| Compound | Symmetry | Case | Method | Remark | Atomic volume [Å3/atom] | experiment |
|---|---|---|---|---|---|---|
| Pb2Cd4Se3Te3 | Cm | - | r2SCAN meta-GGA | - | 33.4 | - |
| YCuO3 | Pm-3m | - | r2SCAN meta-GGA | - | 10.5 | - |
| Zr2S3Se | Fmm2, #42 | - | HSE06+D3(BJ) | - | 17.9 | - |
| Ba2SrO3 | Immm, #71 | Immm configuration | DFT (PBEsol) | - | 19.4 | - |
| Rb2K2AuBr2Cl | P2/m | +2.4% biaxial strain in the (001) plane | PET-OMAD-S (machine-learned potential) | - | 37.6 | - |
| CoIn2 | Fddd, #70 | - | MACE-MPA-0 (machine-learned potential) | - | 18.4 | volume = 18.46 Å³/atom (diffraction) |
| double perovskite La2CoPtO6 | - | ferromagnetic (001) planes stacked antiferromagnetically | DFT (PBEsol) | - | 12.3 | - |
| MoRe2B4 | Immm, #71 | - | PET-OMat-S (machine-learned potential) | - | 9.6 | - |
| Ag3Pd2Sn | C2, #5 | pressure: 2.5 GPa | r2SCAN meta-GGA | - | 16.7 | - |
| MgZn3O4 | Pm | +1.5% uniaxial strain along [001] | rigid-ion Morse (force field) | - | 11.8 | - |
| Pd2Si | P6_3/mmc, #194 | pressure: 10 GPa | DFT (PBEsol) | - | 13.3 | Pd2Si (P-62m) at ambient pressure: volume = 13.94 Å³/atom (diffraction) |
| CuSnBi | R-3m, #166 | pressure: 3 GPa | DFT-LDA | - | 22.4 | - |
| C18H14O2Se2 | P-1, #2 | (001) plane strained biaxially by -1.5% | HSE06+D3 | - | 10.8 | - |
| AlB2-type YB2 | P6/mmm, #191 | - | DFT (PBEsol) | - | 11.8 | volume = 11.98 Å³/atom (diffraction) |
| Y3Ir2AgIn3 | P-62m | at 2 GPa | optB88-vdW | - | 21.5 | - |
| Lu2ZnNi2 | Immm, #71 | -4.5% axial strain in the [100] direction | DFT (PBEsol) | - | 16.6 | - |
| TiCo5Al4 | P4/mmm, #123 | - | SevenNet-l3i5 (machine-learned potential) | - | 11.9 | - |
| CsRb2MnO4 | I-42m, #121 | - | MACE-MPA-0 (machine-learned potential) | - | 22.1 | - |
| PbGe7SeTe7 | Cm, #8 | -1.5% axial strain in the [100] direction | r2SCAN meta-GGA | - | 28.4 | - |
| ZnIn3AsTe4 | P1, #1 | - | r2SCAN meta-GGA | - | 33.1 | - |
| PtAlO4 | P-421m | - | DFT (PBEsol) | - | 9.9 | - |
| Nb2TiN3 | Immm, #71 | - | DFT (PBEsol) | - | 10.1 | - |
| AgCd6Sn | P4/mmm, #123 | - | GAM | - | 23.4 | - |
| MnFe2Co3 | C2/m | - | MACE-MPA-0 (machine-learned potential) | - | 11.5 | - |
| YCo2NiGa4 | R-3m | - | SevenNet-l3i5 (machine-learned potential) | - | 15.1 | - |
| Mg3TaAu4 | P4/mmm, #123 | - | MACE-MPA-0 (machine-learned potential) | - | 17.7 | - |
| Mn2FeMoO6 | R3 | - | MACE-MPA-0 (machine-learned potential) | - | 12.1 | - |
| FeGaAl | I4mm, #107 | pressure: 8 GPa | PBE0 | - | 11.9 | - |
| V5S8 | C2/m, #12 | (100) plane strained biaxially by +1% | MACE-MPA-0 (machine-learned potential) | - | 16.6 | - |
| WSSe | P-6m2, #187 | - | GFN1-xTB (tight binding) | doubtful: it relaxed to a cell whose proportions differ from the given one's by over 8% | 17.9 | - |
| InB3N4 | Amm2, #38 | - | r2SCAN meta-GGA | - | 9.8 | - |
| Ca3Fe2CuO8 | Pmmm, #47 | - | CHGNet 0.3.0 (machine-learned potential) | - | 12.0 | - |